Ba5Sr4Mg in P4/mmm, (110) face, 12.3 Å film / HSE06 / computed energy gap: 0.0 eV
WCrFeAl in F-43m, (110) surface, 4.1 Å film / HSE06 / computed energy gap: 0.0 eV
HfTi2Al4 in I4/mmm, (101) face, 4.1 Å film / HISS / computed energy gap: 0.0 eV
Nb3WMo2 in Imma, (001) face, 20.3 Å film / WC / computed energy gap: 0.0 eV
NbRu5Al4 in P4/mmm, (110) surface, 4.3 Å film / HSE06 / computed energy gap: 0.0 eV
GeO2, (001) film, about 10 Å thick, with Se for the outermost O / HSE06 / computed energy gap: 0.0 eV
PdAu2 in R-3m, (10-11) face, 6.1 Å film / SG4 / computed energy gap: 0.0 eV
Sc2RuGeSi in C2/m, (010) face, 4.0 Å film / HISS / computed energy gap: 0.0 eV
Al3B2P4As in Cm / r2SCAN-L / computed energy gap: 0.9 eV
InSiS3 in P-31m / DD-r2SCANH / computed energy gap: 2.6 eV
Rb4IrO4 in C2/m, (010) face, 9.7 Å film / r2SCAN (remark: doubtful: two programs disagree under PBEsol) / computed energy gap: 0.2 eV
CoPdGe2Si2 in R3m, (11-20) surface, 4.0 Å film / PBEsol / computed energy gap: 0.0 eV
Rb2ZrBr6 in Fm-3m, (111) face, 18.4 Å film / LDA / computed energy gap: 2.7 eV
In2Ga2ZnCuO8 in Pm / HSE06 / computed energy gap: 1.9 eV
Mg2Zn3Ga4 in Fmmm, (110) face, 4.4 Å film / HSE06 / computed energy gap: 0.0 eV
Co3RuNi2Ga6 in I4mm / PBEsol / computed energy gap: 0.0 eV
Au3Cu in R-3m, (11-20) face, 4.3 Å film / HSE06 / computed energy gap: 0.0 eV; vs experimental value: bulk Au3Cu (ordered L1_2, Pm-3m): band gap 0 eV (metallic, no gap)
BaPtGa in P2_13, (001) face, 6.8 Å film / HSE06 / computed energy gap: 0.0 eV
HfLi4Hg in C2/m / BEEF-vdW (remark: doubtful: it relaxed to a cell whose proportions differ from the given one's by over 8%) / computed energy gap: 0.0 eV
ScSbSe2Te in Cm, two-dimensional structure, 2 layers / LDA (remark: doubtful: the gap is so narrow that the bands may be crossed or inverted) / computed energy gap: 0.1 eV
monoclinic ZrO2 in P21/c, (001) surface, 7.8 Å film / r2SCAN / computed energy gap: 4.3 eV; vs experimental value: bulk ZrO2 (P21/c): band gap 5.5 eV
zinc metagermanate ilmenite / HSEsol / computed energy gap: 4.4 eV
ZrTiCu in I4mm, (100) face, 9.2 Å film / HSE06 / computed energy gap: 0.0 eV
AgAuAl2O4 in C2/m / r2SCAN / computed energy gap: 1.3 eV
HfSnS3Se in Imm2, (110) surface, 15.6 Å film / HSE12s / computed energy gap: 1.4 eV
BaPd2Al5 in Immm / HISS / computed energy gap: 0.0 eV
Ga4TeSeS2 in Pm, two-dimensional structure, 3 layers / HSE06+D3 / computed energy gap: 1.9 eV
Y3Ag2Al in P-3m1, (10-10) face, 13.1 Å film / HSE06 / computed energy gap: 0.0 eV
Ti3VPd8 in C2/m / HSE06 / computed energy gap: 0.0 eV
Mn3PtNi4 in Cmmm / PBEsol+DMFT / computed energy gap: 0.0 eV
LiBa2AgP2 in P-6m2, (11-20) face, 8.9 Å film / HSE06 / computed energy gap: 1.3 eV
Zn2SnGeW2O12 in P-3 / mTASK / computed energy gap: 3.3 eV